Computed values

[LDA] InGaN₂(010) slab (Cm), 10.1 Å film (remark: doubtful: it includes the strain energy of another functional's geometry): surface energy = 1.7 J/m²
[rev-vdW-DF2] WMoSeTe₃ (P3m1), neutral point defect V_Mo, 24-atom cell, from the pure elements: defect formation energy = 3.6 eV
[SCAN] Si₂CGe (P3m1), point defect Ga_Si (next to 4 C), 6.25% Ga (remark: doubtful): density of states within about 0.4 eV of the Fermi level = 0.084 states/eV per atom
[HSE] BiSbI₂Br₄, free-standing 2D crystal: calculated band gap = 3.1 eV
[MACE-MPA-0 (machine-learned potential)] SnGe₂SiO₈ (Cmm2), point defect Bi_Ge (site 1 of 2), 1 in 4: substitution energy = 3.3 eV
[PET-OMAD-S (machine-learned potential)] TiNb₃C₂N₂ (P3m1): elastic constant C44 = 46.56 GPa, Poisson's ratio (Hill average) = 0.328
[HSE06@PBE] CdS (P63/mmc): calculated smallest direct gap = 1.650 eV [measured: CdS (P63mc): band gap = 2.4 eV (bulk)]
[PET-OMat-S (machine-learned potential)] CsRbAgInCl₆ (F-43m): elastic Debye temperature = 168.4 K
[MACE-MPA-0+D3(BJ) (machine-learned potential)] WMo₃Se₈ (Pmm2), neutral point defect V_Se (site 1 of 4), 24-atom cell, from the pure elements: defect formation energy = 2.9 eV
[GGA-PBE] MgCdTe₂(11-20) slab (R3m), 7.0 Å film: ionization potential = 5.5 eV
[GGA-PBEsol] RhPtO4 (Cmmm), (010) surface, 9.6 Å film: surface energy = 1.1 J/m²
[r²SCAN] Bi₂FeRuO₆ (R3): net moment = 0.5 μB per atom
[GGA-PBEsol] PtNiGeSi(010) slab (P2₁/m), 5.3 Å film: density of states within about 0.2 eV of the Fermi level = 0.554 states/eV per atom
[PBE+D3(BJ)] LuGaO₃(001) slab (C2/m), 11.9 Å film: electron affinity = 4.8 eV
[PET-OMat-S (machine-learned potential)] titania(B) (C2/m): volume = 12 Å³ per atom [measured: TiO2 (P42/mnm): volume = 10.41 Å³/atom (diffraction)]
[GGA-PBE] FeNiZnSn (P4mm) (remark: without LO-TO splitting): top optical phonon = 208 cm⁻¹
[GGA-PBEsol] KNaH2 (P4/mmm), (110) surface, 7.7 Å film (remark: doubtful: it includes the strain energy of another functional's geometry): surface energy = 0.1 J/m²
[GGA-PBE] ferric bromide (R-3), free-standing 2D crystal, 2 layers: electron affinity = 6.2 eV
[GGA-PBEsol] hcp Ir (P63/mmc): volume = 14 Å³ per atom [measured: Ir (Fm-3m): volume = 14.15 Å³/atom (diffraction)]
[PET-OMat-S (machine-learned potential)] Ru4GeSi3 (R3), neutral Ge vacancy, 32-atom cell, from the pure elements: defect formation energy = 2.2 eV
[r²SCAN] Co, (0001) film, about 14 Å thick, with Ni for the outermost Co: density of states within about 0.2 eV of the Fermi level = 0.856 states/eV per atom, spin polarisation near the Fermi level = -68.73 %, largest spin moment on one atom = 1.983 μB
[GGA-PBEsol] AgInSTe (R3m): density of states within about 0.4 eV of the Fermi level = 0.363 states/eV per atom
[GGA-PBE] SnGeSi₁₄ (Amm2): density = 2.823 g/cm³, mean distance to the nearest neighbour = 2.382 Å, lattice constant a = 7.873 Å, lattice constant b = 7.866 Å, lattice constant c = 11.10 Å, mean distance from Ge to its 4 nearest neighbours = 2.443 Å
[PET-OMat-S (machine-learned potential)] SnPbSi4C3Ge3 (Cm): volume = 18 Å³ per atom
[r²SCAN] Nb₄As₃P (Cm), point defect Sb_P, 1 in 6: density of states within about 0.4 eV of the Fermi level = 0.248 states/eV per atom
[SevenNet-l3i5 (machine-learned potential)] Tl₂BiAsCl₈ (Immm): energy of formation = -0.9 eV per atom
[PET-OMat-S (machine-learned potential)] BiSbTe₃, point defect Se_Te (next to 2 Bi and 1 Sb) in a sheet, 1 in 12: substitution energy = -0.2 eV
[LDA] LiGeSiN₃ (Cm): hole mass (harmonic mean over directions) = 1.915 m_e
[RPBE] β-gallia(100) slab, 12.1 Å film: electron affinity = 4.7 eV [measured: electron affinity = 4 eV (single crystal, (100) face, photoemission spectroscopy)]
[r²SCAN+rVV10] B2 TiRu(110) slab, 6.5 Å film: density of states within about 0.2 eV of the Fermi level = 0.658 states/eV per atom
[PET-MAD-S 1.6 (machine-learned potential)] Ti₃CN₂(001) slab (Immm), 9.1 Å film: surface energy = 3.0 J/m²
[GGA-PBEsol] ThCr₂Si₂ (I4/mmm), neutral point defect Thᵢ, 25-atom cell, from the pure elements: defect formation energy = 7.4 eV